Simulation summary

| formula | space group | system | functional | remark | result | measured |
|---|---|---|---|---|---|---|
| gamma-tin nitride | - | - | PBE | doubtful: it includes the strain energy of another functional's geometry | formation energy 0.4 eV/atom | - |
| ordered BiSbSe₀.₅S₁.₅Te | - | sheet | PBEsol | - | ionisation energy 5.9 eV | - |
| ordered W₀.₅Mo₀.₅Se₂ | P6̄m2 | - | LDA | - | orientationally averaged effective hole mass (harmonic average) 0.894 m0 | - |
| RuTiSr₂O₆ | P4/mmm | +1.5% equibiaxial strain in (001) | optB88-vdW | - | calculated band gap 0.0 eV | - |
| tungsten diselenide | - | sheet | LDA | - | orientationally averaged effective hole mass (harmonic average) 0.446 m0; mean in-plane stiffness (2D Young's modulus) 130.2 N/m | - |
| ordered Hf₀.₂₅Ti₀.₇₅O₂ | Immm | ε_[010] = +0.75%, uniaxial | GFN1-xTB (tight binding) | - | calculated minimum direct band gap 1.518 eV | - |
| yttrium tantalate | Cmmm | under an applied pressure of 7.5 GPa | PBE+SOC | - | calculated minimum direct band gap 2.720 eV | YTaO4 (C2/c) at ambient pressure: optical gap = 5.0 eV (single crystal, absorption edge from Tauc plots of polarized transmittance) |
| NbTa₂Ti₃C₆ | P3m1 | - | LDA | - | calculated band gap 0.0 eV | - |
| WTaGe₄ | Cmmm | - | PBE | - | calculated band gap 0.0 eV | - |
| Sn₃Sr | Pm3̄m | - | r2SCAN | doubtful | average DOS within approximately ±0.2 eV of the Fermi level 0.336 states/eV per atom; average electron speed at the Fermi level 5.474 10⁵ m/s | - |
| P₂Pb₂O₇ | Fd3̄m | - | PBE | - | atomic volume 12 Å^3/atom | P2Pb2O7 (P-1): volume = 13.86 Å³/atom (diffraction) |
| Suzuki-type CoLi₆Cl₈ | - | - | HSEsol | - | total magnetic moment per atom 0.2 Bohr magnetons per atom | - |
| ordered Hf₀.₅Ti₀.₅O₂ | Pmmn | under an applied pressure of 20 GPa | PBE | - | length of lattice vector a 3.409 Å; cell parameter along the b axis 3.437 Å; unit-cell parameter c 9.942 Å; volumetric mass density 8.280 g/cm3; average nearest-neighbor distance 1.970 Å; min. Ti–1NN distance 1.934 Å | Hf0.5Ti0.5O2 (Pbcn) at ambient pressure: density = 7.21 g/cm³ |
| NiAs-type CrTe | P63/mmc | +2.4% biaxial strain in the (11-20) plane | PBEsol | - | strain perpendicular to the (112̄0) plane -1.549 % | - |
| ordered Sc₀.₇₅Al₀.₂₅N | C2/m | [100], [010] shear strain component = +6.75% | PBE | - | average nearest-neighbor distance 2.105 Å; min. Al–1NN distance 2.042 Å; longest Al bond length in the first coordination shell 2.237 Å | - |
| NiCoPd | P6̄m2 | - | EAM (force field) | - | arithmetic mean of the Voigt and Reuss shear moduli 47.93 GPa; Hill-averaged Young's modulus 130.3 GPa; νH 0.359; vL (polycrystal) 4.704 km/s; vt (polycrystal) 2.205 km/s; θD from elastic constants 317.7 K | - |
| In2Al4N5Sb | P3m1 | at 2 GPa | rev-vdW-DF2 | - | atomic volume 14 Å^3/atom | - |
| ordered Hf₀.₈Zr₀.₂N | R3̄m | ε_[112̄0] = +1%, uniaxial | MACE-MPA-0 (machine-learned potential) | - | atomic volume 12 Å^3/atom | - |
| Al2B4N5P | Amm2 | - | revPBE | - | average DOS within approximately ±0.4 eV of the Fermi level 0.126 states/eV per atom | - |
| In₃PAs₂ | P3m1 | -1.5% equibiaxial strain in (0001) | RPBE | - | atomic volume 29 Å^3/atom | - |
| beta-brass (CuZn) | Pm-3m | - | PBE | - | atomic volume 13 Å^3/atom | volume = 12.77 Å³/atom (diffraction) |
| nickel monoaluminide | Pm3̄m | fixed PdAl cell | PBEsol | - | average DOS within approximately ±0.2 eV of the Fermi level 0.503 states/eV per atom; average electron speed at the Fermi level 6.592 10⁵ m/s; largest atomic spin magnetic moment 0.000 μ_B | - |
| ordered InAs₀.₇₅P₀.₂₅ | P4̄3m | - | MACE-MPA-0+D3(BJ) (machine-learned potential) | - | theoretical Vickers hardness (Hv, empirical model) 3.355 GPa; vL (polycrystal) 4.150 km/s; vt (polycrystal) 2.046 km/s; θD from elastic constants 225.3 K | - |
| alpha-GeSe | Pnma | - | LDA | - | calculated band gap 0.6 eV | band gap = 1.0 eV (single crystal, optical absorption) |
| η-Co₂W₄C | - | - | PBE | - | atomic volume 13 Å^3/atom | - |
| ordered Ge₀.₂₅Si₀.₇₅O₂ | C2/m | fixed SnSi₃O₈ cell | PBE | - | average nearest-neighbor distance 1.832 Å; mean distance between the germanium site and the 6 closest atoms 1.942 Å | - |
| Ga₂B₃N₄As | Imm2 | - | LDA | - | formation energy -0.7 eV/atom | - |
| LuAP | C2/m | - | PBE0@PBE | - | calculated band gap 6.8 eV | - |
| Fe₅Sc | P6/mmm | - | MACE-MPA-0 (machine-learned potential) | - | lowest zone-center optical phonon frequency (negative if imaginary) 118.5 cm⁻¹ | - |
| Co₂Fe₃V₃ | P4̄m2 | -0.5% equibiaxial strain in (001) | PBEsol | - | strain perpendicular to the (001) plane 0.523 % | - |
| WRu2Al | P4/mmm | - | PBEsol | - | average DOS within approximately ±0.2 eV of the Fermi level 0.578 states/eV per atom; average electron speed at the Fermi level 4.831 10⁵ m/s | - |
| GaIn₄N₃As₂ | R3m | - | LAK | - | average DOS within approximately ±0.2 eV of the Fermi level 0.079 states/eV per atom | - |